Task: estimate the DFT-LDA result for TiNBr in R-3m (+1.5% biaxial strain in the (0001) plane).
Answer: cell volume per atom 15.7 A^3/atom
Experiment gives unstrained TiNBr (Pmmn) a volume of 18.26 Å³/atom (diffraction).

Q: What does GGA-PBEsol give for NiPt3Te4 in Fmmm?
A: The formation energy per atom is -0.14 eV/atom.

Q: What does GGA-PBEsol give for Ni<sub>5</sub>Co<sub>3</sub> in Pmm2?
A: The cell volume per atom is 10.4 A^3/atom.

Task: estimate the HSE06+D3 result for orthorhombic C₆H₁₈AlCl₃N₂ in Pnma (-1% uniaxial strain along [100]).
Answer: cell volume per atom 9.9 A^3/atom
In the lab, unstrained C6H18AlCl3N2 (Pnma) shows a volume of 10.38 Å³/atom (203 K, diffraction).

Task: estimate the r²SCAN result for Zr<sub>3</sub>Si<sub>4</sub>C<sub>7</sub> in R3m.
Answer: cell volume per atom 12.9 A^3/atom

Q: What does GGA-PBEsol give for LaCuTa2O7Cl in P4/mmm?
A: The cell volume per atom is 14.5 A^3/atom.

Task: estimate the DFT-LDA result for Al<sub>4</sub>GaN<sub>2</sub>P<sub>3</sub> in R3m (+1.6% biaxial strain in the (10-10) plane).
Answer: computed electronic band gap 0.00 eV

Task: estimate the HSE12 result for Cu<sub>3</sub>Ni<sub>6</sub>Ru<sub>4</sub>Co<sub>2</sub> in C2/m (-1.5% uniaxial strain along [010]) (remark: doubtful).
Answer: E<sub>strained</sub> − E<sub>unstrained</sub> 0.930 meV per atom and uniaxial stress (+ tensile, − compressive) -2.237 GPa

Q: What does GGA-PBEsol give for LaNd2SnO in P4/mmm (+2% biaxial strain in the (001) plane, other dimensions held)?
A: The average in-plane stress (tensile positive) is 3.160 GPa.

Q: What does GGA-PBEsol give for MoZrSi<sub>2</sub>C<sub>4</sub> in P3m1?
A: The formation energy per atom is 0.20 eV/atom.

Task: estimate the GGA-PBEsol result for IrHgS4 in P2/m.
Answer: DOS near E<sub>F</sub> (about ±0.2 eV) 0.451 states/eV per atom, G<sub>H</sub> 31.11 GPa, Young's modulus E in the Hill approximation 79.65 GPa, ν (Hill average) 0.280, v<sub>L</sub> (polycrystal) 3.656 km/s and S-wave velocity of the polycrystalline material 2.020 km/s

Task: estimate the MACE-MPA-0 (machine-learned potential) result for orthorhombic Ce₂FeGe₄ in No. 38 (+1% uniaxial strain along [100]).
Answer: cell volume per atom 20.5 A^3/atom

Task: estimate the GGA-PBEsol result for CrCsSO<sub>6</sub> in P312 (spins parallel).
Answer: cell volume per atom 14.3 A^3/atom

Task: estimate the HISS result for ordered Ga<sub>0.5</sub>Al<sub>0.5</sub>Se<sub>0.875</sub>S<sub>0.125</sub> in P3m1 (+4.5% biaxial strain in the (0001) plane).
Answer: computed electronic band gap 1.27 eV

Task: estimate the r2SCAN+rVV10 result for C<sub>5</sub>RuSe<sub>5</sub> in C2/c (at 4 GPa).
Answer: cell volume per atom 20.2 A^3/atom

Q: What does GGA-PBEsol give for La2NiCuSi4 in Amm2 (+1.2% biaxial strain in the (001) plane)?
A: The computed electronic band gap is 0.00 eV.